Computed values

## PtAuCd₂Ge₂ (R3̄m, #166)
SevenNet-l3i5 (machine-learned potential) results
V/N: 21.9 Å3/atom

## InGaAl₂S₆ (R3, #146)
MACE-MPA-0+D3(BJ) (machine-learned potential) results
ΔH_f: -0.89 eV atom⁻¹

## LiMgPtSn (F-43m)
revPBE results
V/N: 17.5 Å3/atom
experiment: volume = 16.36 Å³/atom (diffraction)

## ZrTi₃O₈ (Cm, #8), +1.5% shear deformation between [001] and [010]
DFT (PBE) results
shearing stress: 0.695 GPa

## TiO₂ (P6₃/mmc, #194)
DFT (PBE) results
V/N: 24.7 Å3/atom
experiment: TiO2 (P42/mnm): volume = 10.39 Å³/atom (300 K, diffraction)

## Sr2GaTaN4 (P4mm)
HSE06@PBE results
computed minimum direct energy gap: 2.501 eV

## cubic double perovskite Ba₂YRuO₆
revPBE results
net magnetization: 0.30 μ_B/atom

## ZrO₂ (Pca2₁, #29), biaxially strained by +2% in the (100) plane
DFT (PBEsol) results
static dielectric constant ε_0: 28.8
experiment: ZrO2 (phase not stated): static permittivity = 25 (gate dielectric)

## Ta₅NbSb₂ (P4̄m2, #115)
LAK results
V/N: 19.1 Å3/atom

## Sn₂CSiO₈ (C2, #5), biaxially strained by +3% in the (100) plane
DFT (PBE) results
V/N: 14.8 Å3/atom

## Ba₂H₃NO₆ (P6̄2m, #189)
PBE+D4 results
average electron effective mass: 3.89 m_e

## Cd4TeSe2S (P-42m)
r2SCAN meta-GGA results
bulk modulus B: 51 GPa

## Ge₂Al₂Te₅ (P3̄m1, #164)
DFT-LDA results
remark: doubtful
density of states within about 0.2 eV of the Fermi energy: 0.130 states/eV per atom

## Ba₂TiVS₆ (P3̄m1, #164), +1.5% [112̄0] uniaxial strain
DFT (PBEsol) results
lattice parameter along the a axis: 6.658 Å
length of lattice vector c: 5.565 Å
ρ: 4.354 g/cm^3
average nearest-neighbor distance: 2.559 Å
minimum first-shell distance around Ba: 3.320 Å
longest Ba bond length in the first coordination shell: 3.441 Å

## PbSnSTe (R3m, #160), pressurized to 2 GPa
GW (G₀W₀@PBE) results
computed minimum direct energy gap: 0.273 eV

## In₆WO₁₂ (R3̄, #148), -0.5% [11̄00] uniaxial strain
r2SCAN meta-GGA results
computed minimum direct energy gap: 2.730 eV

## LiZnP (F-43m)
DFT (PBEsol) results
ρ: 3.756 g/cm^3
average nearest-neighbor distance: 2.457 Å
lattice parameter along the a axis: 5.674 Å
⟨d⟩ from the P site to its 8 NNs: 2.457 Å
experiment: a = 5.779 Å (MgAgAs type)

## CaHfAs2 (R-3m), -0.5% biaxial strain in the (0001) plane
MACE-MPA-0 (machine-learned potential) results
V/N: 22.8 Å3/atom

## PbAl₂HfO₆ (Imm2, #44)
DFT-LDA results
computed minimum direct energy gap: 3.356 eV

## Na₂S₃ (Cmc2₁, #36)
DFT (PBEsol) results
V/N: 20.6 Å3/atom

## PdCoOTe (R3m, #160)
r2SCAN meta-GGA results
density of states within about 0.2 eV of the Fermi energy: 0.482 states/eV per atom
average Fermi velocity: 4.582 10⁵ m/s
spin polarisation near the Fermi level: -35.63 %
maximum spin magnetic moment on a single atom: 2.358 μ_B

## Ge2SbGaTe5 (P3m1), +0.8% biaxial strain in the (0001) plane
r2SCAN meta-GGA results
density of states within about 0.2 eV of the Fermi energy: 0.219 states/eV per atom

## face-centered cubic Ru
PBE+SOC results
density of states within about 0.2 eV of the Fermi energy: 1.112 states/eV per atom
average Fermi velocity: 6.565 10⁵ m/s

## L10 PdNi (P4/mmm)
DFT (PBE) results
density of states within about 0.4 eV of the Fermi energy: 1.456 states/eV per atom
spin polarisation near the Fermi level: -62.65 %
maximum spin magnetic moment on a single atom: 0.801 μ_B